Relaxed structures from a DFT study of interstitial Mg in BaTiO3 (R3m)

They can include metastable forms and reference structures, such as a clean host or a free molecule. Learned potentials proposed many of the starting structures, and made any amorphous part.

A periodic cell (Ba12MgO36Ti12, charge +2), relaxed in r2SCAN:
61
Lattice="-5.6797 6.5584 -4.6628 2.8399 8.198 4.6628 5.6797 6.5584 -4.6628" pbc="T T T"
O -1.413 12.296 -6.964
O 1.388 12.33 -6.963
O 0.033 14.787 -7.004
O 2.759 9.854 -6.905
Ti -2.698 8.172 -5.804
Ti 0.073 12.993 -5.828
Ba 0.384 16.207 -4.907
Ba -2.823 11.45 -4.676
O 0.01 11.519 -4.661
Ba 0.031 6.523 -4.605
O 2.825 6.549 -4.589
O -2.859 6.587 -4.635
O -1.434 9.022 -4.645
O 1.379 9.039 -4.575
O 4.247 9.069 -4.554
Ba 2.837 11.497 -4.621
O 1.493 13.914 -4.63
O 4.288 13.991 -4.556
O 2.93 16.394 -4.616
Ti 5.726 9.75 -3.519
Ti 2.967 14.736 -3.52
Ti 0.1 9.771 -3.449
Ba -2.769 8.179 -2.339
Ba 2.89 8.197 -2.3
O 0.004 8.278 -2.285
O -4.167 10.696 -2.299
O -1.398 10.723 -2.29
O 1.447 10.681 -2.283
Ba 0.06 13.143 -2.342
Ba 5.738 13.1 -2.303
O -2.795 13.151 -2.292
O 1.408 15.602 -2.279
Ba 2.856 18.017 -2.331
O -1.423 5.838 -2.229
O 1.378 5.795 -2.232
O 4.265 10.699 -2.23
O 2.873 13.119 -2.248
O 4.259 15.575 -2.245
Ba -0.371 3.5 -2.044
Ti -2.731 11.479 -1.256
Ti 2.918 11.485 -1.237
Ti 5.661 16.362 -1.207
Ti 0.056 6.531 -1.146
Ba 0.024 0.039 -0.026
O 1.368 2.519 0.034
O 4.265 7.417 0.038
Ba 0.067 9.863 0.031
O -1.406 12.342 0.04
O -0.003 5.002 0.07
O 1.463 7.442 0.07
O 2.901 9.894 0.112
O 4.253 12.248 0.113
O 7.081 12.326 0.058
O 1.364 12.354 0.116
Ti 2.91 8.117 1.114
Ti -0.035 13.122 1.08
Ti 5.813 13.164 1.13
Mg 4.281 10.669 1.223
O 4.264 9.089 2.322
O 5.632 11.459 2.342
O 1.36 9.088 2.444

A periodic cell (Ba26MgO78Ti26, charge +2), relaxed in r2SCAN:
131
Lattice="-2.8399 11.4772 -4.6628 -8.5196 -1.6396 -9.3255 -5.6797 6.5584 9.3255" pbc="T T T"
Ba -11.34 9.812 -13.947
O -9.898 4.074 -11.521
O -9.97 8.995 -11.522
Ti -11.321 9.814 -10.523
Ba -8.5 8.168 -9.298
O -8.506 3.223 -9.19
O -9.954 5.725 -9.19
O -11.348 8.128 -9.187
O -12.792 10.631 -9.203
O -9.912 10.626 -9.194
O -7.12 10.643 -9.183
O -14.17 13.067 -9.206
Ti -8.521 1.608 -8.212
Ti -11.317 6.536 -8.194
Ti -8.484 11.439 -8.204
Ba -11.339 9.802 -6.961
Ba -5.645 9.803 -6.95
O -8.523 -0.078 -6.855
O -9.938 2.444 -6.864
O -7.061 2.417 -6.861
O -5.638 4.816 -6.912
O -11.337 4.869 -6.871
Ba -8.488 4.887 -6.946
O -12.776 7.353 -6.867
O -9.89 7.351 -6.856
O -7.082 7.358 -6.86
O -12.721 12.3 -6.881
O -9.951 12.292 -6.859
O -8.494 9.779 -6.847
Ti -5.661 3.177 -5.883
Ti -11.347 3.256 -5.896
Ti -8.477 8.16 -5.889
Ti -11.328 13.053 -5.873
Ba -5.312 6.335 -4.907
Ba -8.505 1.59 -4.632
Ba -11.315 6.54 -4.604
Ba -8.492 11.417 -4.612
Ba -14.176 11.457 -4.647
O -11.355 11.463 -4.558
O -15.584 13.922 -4.553
O -5.673 1.582 -4.534
O -9.875 4.114 -4.54
O -7.084 4.095 -4.542
O -4.161 4.052 -4.528
O -8.441 6.563 -4.482
O -7.074 8.931 -4.482
O -12.746 9.022 -4.548
O -9.974 9.03 -4.488
O -4.263 8.991 -4.547
O -5.681 11.402 -4.531
O -12.796 13.944 -4.546
O -9.895 13.941 -4.544
Ti -11.388 9.834 -3.56
Ti -14.17 14.723 -3.552
Ti -8.482 4.798 -3.512
Ti -2.74 4.845 -3.535
Ti -5.57 9.832 -3.511
Mg -7.069 7.35 -3.377
Ba -5.641 3.243 -2.298
Ba -11.32 3.261 -2.309
Ba -14.172 8.161 -2.285
Ba -2.814 8.157 -2.3
Ba -11.354 13.101 -2.312
Ba -5.658 13.092 -2.291
O -4.228 0.8 -2.203
O -2.809 3.219 -2.195
O -8.487 3.272 -2.228
O -12.764 5.714 -2.198
O -4.266 5.729 -2.2
O -9.979 5.766 -2.176
O -7.069 5.789 -2.243
O -5.72 8.138 -2.247
O -11.425 8.168 -2.171
O -4.255 10.61 -2.22
O -12.806 10.664 -2.217
O -9.948 10.724 -2.174
O -7.164 10.67 -2.178
O -14.194 13.07 -2.215
O -8.508 13.125 -2.225
O -12.748 15.571 -2.211
Ba -8.886 8.389 -1.984
Ti -2.812 1.599 -1.224
Ti -11.397 6.492 -1.183
Ti -14.183 11.457 -1.226
Ti -8.499 11.507 -1.187
Ti -5.567 6.458 -1.103
Ba -8.503 4.913 0.029
Ba -5.682 9.798 0.026
Ba -8.492 14.755 0.032
O -1.398 2.433 0.136
O -4.279 2.457 0.13
O -11.366 4.871 0.126
O -5.67 4.909 0.088
Ba -2.796 4.876 0.051
O -12.814 7.346 0.145
O -4.245 7.356 0.101
Ba -11.399 9.837 0.078
O -12.743 12.297 0.116
O -9.945 12.323 0.112
O -7.072 12.308 0.115
O -11.35 14.724 0.107
O -9.937 7.382 0.18
O -7.145 7.388 0.151
O -8.541 9.819 0.171
Ti -5.661 3.197 1.13
Ti -11.336 13.106 1.068
Ti -5.65 13.098 1.1
Ti -8.497 8.148 1.194
Ba -8.455 11.429 2.333
O -4.215 4.1 2.445
Ba -11.348 6.506 2.369
Ba -5.656 6.528 2.381
O -9.843 13.934 2.407
O -7.065 13.935 2.444
O -7.115 4.106 2.45
O -8.506 6.522 2.47
O -9.942 8.973 2.492
O -7.059 9.001 2.475
O -5.658 11.419 2.451
O -8.477 16.348 2.454
Ti -8.492 4.88 3.443
Ti -5.641 9.806 3.439
Ti -8.423 14.764 3.421
Ba -8.487 8.149 4.713
O -7.054 5.721 4.794
O -4.249 5.726 4.787
O -5.644 8.141 4.794
O -7.063 10.621 4.8
O -8.441 13.03 4.786
Ti -5.644 6.536 5.764
O -7.113 7.357 7.13

A periodic cell (Ba12MgO36Ti12, charge +2), relaxed in HSE06 with forces of up to 0.16 eV/Å left:
61
Lattice="-5.6797 6.5584 -4.6628 2.8399 8.198 4.6628 5.6797 6.5584 -4.6628" pbc="T T T"
O -2.845 9.803 -6.953
O -1.4 12.304 -6.952
O 0.038 14.799 -6.999
O 2.745 9.834 -6.869
O 1.383 12.335 -6.947
Ti 0.025 12.94 -5.893
Ba 0.397 16.186 -4.943
Ba -2.84 11.431 -4.708
O 0.009 11.544 -4.681
O 2.825 6.529 -4.562
O -2.865 6.582 -4.614
O -1.423 9.029 -4.61
Ba 2.807 11.504 -4.622
O 1.54 13.95 -4.582
O 2.923 16.356 -4.574
O 1.361 9.043 -4.547
O 4.263 9.096 -4.535
O 4.308 14.001 -4.536
Ti 5.707 9.736 -3.553
Ti 2.967 14.745 -3.601
Ti 0.07 9.709 -3.485
Ba -2.782 8.174 -2.358
Ba 0.085 13.13 -2.385
Ba 2.884 8.193 -2.325
O -0.003 8.295 -2.285
O -4.141 10.719 -2.267
O -1.402 10.745 -2.274
O 1.472 10.683 -2.26
Ba 5.733 13.101 -2.34
O -2.782 13.152 -2.288
O -1.376 15.649 -2.302
Ba 2.856 17.999 -2.348
O 1.356 5.818 -2.2
O -1.399 5.858 -2.187
O 4.273 10.701 -2.209
O 2.89 13.078 -2.208
O 1.404 15.601 -2.216
O 4.259 15.571 -2.215
Ba -0.424 3.5 -2.05
Ti -2.73 11.519 -1.332
Ti 2.919 11.466 -1.288
Ti 5.625 16.35 -1.262
Ti 0.041 6.511 -1.167
Ti 0.153 16.353 -1.181
O 4.262 7.43 0.043
Ba 0.078 9.866 0.005
O -1.415 12.353 0.049
Ba 2.875 14.683 0.045
O 1.353 2.537 0.062
O -0.004 4.999 0.067
O 1.5 7.468 0.091
O 7.081 12.351 0.067
O 2.92 9.888 0.151
O 4.283 12.259 0.158
O 1.329 12.367 0.163
Ti -0.074 13.136 1.019
Ti 2.929 8.125 1.059
Ti 5.806 13.145 1.063
Mg 4.304 10.672 1.257
O 1.333 9.105 2.475
Ba 2.859 8.261 4.608

A periodic cell (Ba12MgO36Ti12, charge +1, net moment 1 μB), relaxed in HSE06 with forces of up to 0.20 eV/Å left:
61
Lattice="-5.6797 6.5584 -4.6628 2.8399 8.198 4.6628 5.6797 6.5584 -4.6628" pbc="T T T"
O 1.382 12.323 -6.959
O 0.029 14.777 -6.987
O -2.864 9.805 -6.945
O 2.774 9.853 -6.884
O -1.405 12.309 -6.949
Ti 0.061 12.973 -5.888
Ba 0.404 16.189 -4.932
Ba -2.834 11.435 -4.692
O 0.007 11.514 -4.685
Ba 0.042 6.525 -4.62
O -2.848 6.561 -4.613
O 2.819 6.551 -4.567
O -1.466 8.994 -4.647
O 1.361 9.031 -4.575
Ba 2.837 11.501 -4.607
O 1.495 13.929 -4.647
O 4.285 14.015 -4.557
O 2.913 16.445 -4.648
O 4.252 9.087 -4.541
Ti 0.147 9.804 -3.456
Ti 5.687 9.769 -3.535
Ti 2.953 14.654 -3.512
Ba -2.766 8.174 -2.356
O 1.37 10.648 -2.359
Ba 0.054 13.144 -2.373
Ba 2.859 18.004 -2.352
O -0.005 8.245 -2.27
Ba 2.905 8.204 -2.3
O -4.158 10.708 -2.277
O -1.416 10.728 -2.3
O -2.795 13.145 -2.272
Ba 5.743 13.083 -2.329
O 2.87 13.216 -2.328
O -1.396 15.637 -2.297
O 1.395 15.614 -2.26
O -1.407 5.837 -2.204
O 1.363 5.818 -2.195
O 4.282 10.693 -2.225
O 4.269 15.606 -2.247
Ba -0.389 3.516 -2.03
Ti -2.729 11.441 -1.282
Ti 5.638 16.358 -1.252
Ti 0.052 6.567 -1.195
Ti 2.93 11.461 -1.179
Ti 0.165 16.379 -1.157
Ba 0.059 9.848 0.019
O -1.379 12.352 0.047
O 1.339 2.528 0.073
O -0.018 4.979 0.079
O 1.474 7.446 0.097
O 4.251 7.41 0.062
O 1.369 12.354 0.113
O 7.076 12.364 0.081
O 2.907 9.85 0.179
O 4.299 12.276 0.194
Ti -0.038 13.127 1.028
Ti 2.924 8.103 1.096
Ti 5.805 13.161 1.082
Mg 4.305 10.651 1.255
O 1.337 9.1 2.477
Ba 2.87 8.252 4.611

A periodic cell (Ba12MgO36Ti12, charge +2), relaxed in DD-RSH-CAM with forces of up to 0.11 eV/Å left:
61
Lattice="-5.6797 6.5584 -4.6628 2.8399 8.198 4.6628 5.6797 6.5584 -4.6628" pbc="T T T"
O -2.85 9.79 -6.952
O -1.399 12.304 -6.954
O 1.378 12.34 -6.958
O 0.039 14.799 -7.004
O 2.732 9.823 -6.864
Ti 0.005 12.945 -5.908
Ba 0.399 16.197 -4.948
Ba -2.844 11.428 -4.713
O 0.012 11.558 -4.69
O 2.817 6.52 -4.563
O -2.873 6.58 -4.611
O -1.416 9.032 -4.598
Ba 2.796 11.501 -4.637
O 1.565 13.957 -4.562
O 2.939 16.349 -4.562
O 1.355 9.043 -4.544
O 4.268 9.099 -4.534
O 4.325 14.001 -4.531
Ti 5.694 9.739 -3.556
Ti 2.981 14.75 -3.599
Ti 0.046 9.7 -3.489
Ba -2.788 8.176 -2.357
Ba 0.097 13.124 -2.387
Ba 2.873 8.185 -2.338
O -0.004 8.297 -2.287
O -4.12 10.731 -2.262
O -1.391 10.751 -2.274
Ba 5.741 13.104 -2.343
O -2.768 13.153 -2.293
O -1.368 15.655 -2.307
Ba 2.847 18.002 -2.348
O 1.351 5.819 -2.194
O -1.395 5.864 -2.178
O 1.496 10.681 -2.243
O 4.284 10.696 -2.212
O 2.902 13.062 -2.192
O 1.401 15.603 -2.206
O 4.258 15.571 -2.207
Ba -0.432 3.496 -2.075
Ti -2.719 11.535 -1.34
Ti 2.928 11.453 -1.301
Ti 5.612 16.358 -1.26
Ti 0.028 6.502 -1.161
Ti 0.137 16.348 -1.184
O 4.274 7.43 0.035
Ba 0.079 9.867 0.004
O -1.419 12.357 0.047
Ba 2.866 14.678 0.05
O 1.346 2.539 0.066
O -0.002 4.995 0.065
O 1.516 7.472 0.092
O 7.077 12.354 0.068
O 2.936 9.88 0.159
O 4.296 12.249 0.169
O 1.311 12.375 0.179
Ti 2.939 8.12 1.043
Ti -0.096 13.146 1.02
Ti 5.795 13.143 1.052
Mg 4.304 10.671 1.259
O 1.32 9.109 2.485
Ba 2.845 8.264 4.601

A periodic cell (Ba12MgO36Ti12, charge +1, net moment 1 μB), relaxed in DD-RSH-CAM with forces of up to 0.20 eV/Å left:
61
Lattice="-5.6797 6.5584 -4.6628 2.8399 8.198 4.6628 5.6797 6.5584 -4.6628" pbc="T T T"
O 1.385 12.328 -6.97
O 0.027 14.775 -6.985
O -2.87 9.787 -6.945
O 2.765 9.846 -6.872
O -1.401 12.307 -6.946
Ti 0.031 12.962 -5.906
Ba 0.4 16.19 -4.938
O -1.483 8.984 -4.665
Ba -2.844 11.425 -4.684
O 0.017 11.537 -4.704
O 2.927 16.508 -4.695
Ba 0.035 6.527 -4.611
O 2.802 6.535 -4.555
O -2.846 6.555 -4.615
O 1.349 9.027 -4.571
Ba 2.816 11.496 -4.609
O -1.408 13.962 -4.619
O 1.543 13.961 -4.624
O 4.302 14.033 -4.55
O 4.246 9.093 -4.534
Ti 5.659 9.769 -3.545
Ti 2.951 14.629 -3.492
Ti 0.142 9.784 -3.42
Ba -2.78 8.162 -2.36
O 1.368 10.64 -2.36
Ba 0.057 13.134 -2.381
Ba 2.856 18.007 -2.353
Ba 2.896 8.199 -2.296
O -0.006 8.261 -2.28
O -4.137 10.725 -2.272
O -1.401 10.724 -2.323
Ba 5.76 13.086 -2.332
O -2.78 13.174 -2.299
O 2.887 13.22 -2.332
O -1.394 15.625 -2.313
O 1.404 15.613 -2.272
O -1.39 5.85 -2.184
O 1.352 5.823 -2.18
O 4.302 10.688 -2.23
O 4.26 15.619 -2.246
Ba -0.397 3.507 -2.045
Ti -2.719 11.396 -1.274
Ti 0.034 6.551 -1.174
Ti 2.936 11.453 -1.16
Ti 0.172 16.381 -1.17
Ti 5.615 16.377 -1.247
Ba 0.079 9.841 0.038
O -1.367 12.364 0.04
O 1.323 2.531 0.076
O -0.024 4.981 0.077
O 1.49 7.454 0.1
O 1.369 12.358 0.121
O 7.067 12.376 0.085
O 2.927 9.85 0.183
O 4.307 12.263 0.212
Ti -0.064 13.14 1.015
Ti 2.95 8.07 1.101
Ti 5.798 13.159 1.077
Mg 4.302 10.64 1.264
O 1.31 9.111 2.5
Ba 2.86 8.258 4.597
